Os₂B₃ (space group #194) by r²SCAN => volume per atom 9.6 Å³/atom
Ca₂YTh₃Sb₆ (space group #162) by r²SCAN => volume per atom 33.2 Å³/atom
CuPO3 (space group I-4) by HSE06 => volume per atom 22.7 Å³/atom
Mg₁₃Al₁₆ (space group #217) by r²SCAN => volume per atom 19.2 Å³/atom
Pd7Se4 (space group P-43m) by r²SCAN => volume per atom 18.8 Å³/atom
Bi₂MgO₄ (space group #12) by r²SCAN => volume per atom 15.0 Å³/atom
Ra₂CeO₄ (space group #139) by r²SCAN => volume per atom 19.9 Å³/atom
MoSe₂ (molybdenum diselenide) (space group #157) by r²SCAN+rVV10 => volume per atom 21.1 Å³/atom
Pd₈AlGe₂ (space group #71) by r²SCAN => volume per atom 15.0 Å³/atom
RbCa₂AsBr₂ (space group #164) by r²SCAN+rVV10 => volume per atom 31.0 Å³/atom
Li₂BeNb₂O₅ (space group #160) by r²SCAN => volume per atom 9.1 Å³/atom
Sc₄MgAs₄Te (space group #129) by r²SCAN+rVV10 => volume per atom 21.5 Å³/atom
TlBi₄In₆AlS₁₈ (space group #6) by HSE06+D3 => volume per atom 22.1 Å³/atom
Th3P4-type hafnium(IV) nitride by r²SCAN => volume per atom 10.7 Å³/atom [experimental value: volume 10.75 Å³/atom (diffraction)]
Fe₉Te₈ (space group #99) by r²SCAN => volume per atom 24.1 Å³/atom
WC-type tantalum carbide by r²SCAN => volume per atom 11.6 Å³/atom [experimental value: TaC (Fm-3m): volume 11.04 Å³/atom (diffraction)]
YThSi₂ (space group #51) by r²SCAN => volume per atom 23.2 Å³/atom
Na15W4O20 (space group P-1) by r²SCAN+U => volume per atom 12.3 Å³/atom
Li3Nb2V5Pd4 (space group Pmma) by r²SCAN => volume per atom 14.2 Å³/atom
SnO (tin monoxide) (space group #130) by HSE06+D3 => volume per atom 18.9 Å³/atom [experimental value: SnO (P4/nmm): volume 17.46 Å³/atom (diffraction)]
Te₂₀O₄₁ (space group #1) by r²SCAN => volume per atom 15.9 Å³/atom
Lu₆Y₄Te₁₅ (space group #167) by r²SCAN+D4 => volume per atom 34.2 Å³/atom
ZrRh₂Pd₂ (space group #65) by r²SCAN => volume per atom 15.4 Å³/atom
La₂MgSiO₆ (space group #148) by r²SCAN+U => volume per atom 11.1 Å³/atom
LuZrN2 (space group Pmma) by PBEsol => volume per atom 12.3 Å³/atom
Ta₅Ni₂₁Pt₅Te₁₀ (space group #82) by r²SCAN => volume per atom 17.4 Å³/atom
TmTa₂Pt₁₅Sn₂ (space group #123) by r²SCAN => volume per atom 16.1 Å³/atom
GeS₂ (germanium disulfide) (space group #88) by HSE06 => volume per atom 46.2 Å³/atom [experimental value: GeS2 (I-42d): volume 22.88 Å³/atom (diffraction)]
BaZr4Tc3Sb (space group P4/nmm) by r²SCAN => volume per atom 23.2 Å³/atom
Ti₃BO (space group #63) by r²SCAN => volume per atom 11.5 Å³/atom
LiMnO₄ (lithium permanganate) (space group #63) by r²SCAN+rVV10 => volume per atom 11.5 Å³/atom [experimental value: volume 12.27 Å³/atom (diffraction)]
NaLa(O₂)₂ (space group #141) by r²SCAN => volume per atom 13.0 Å³/atom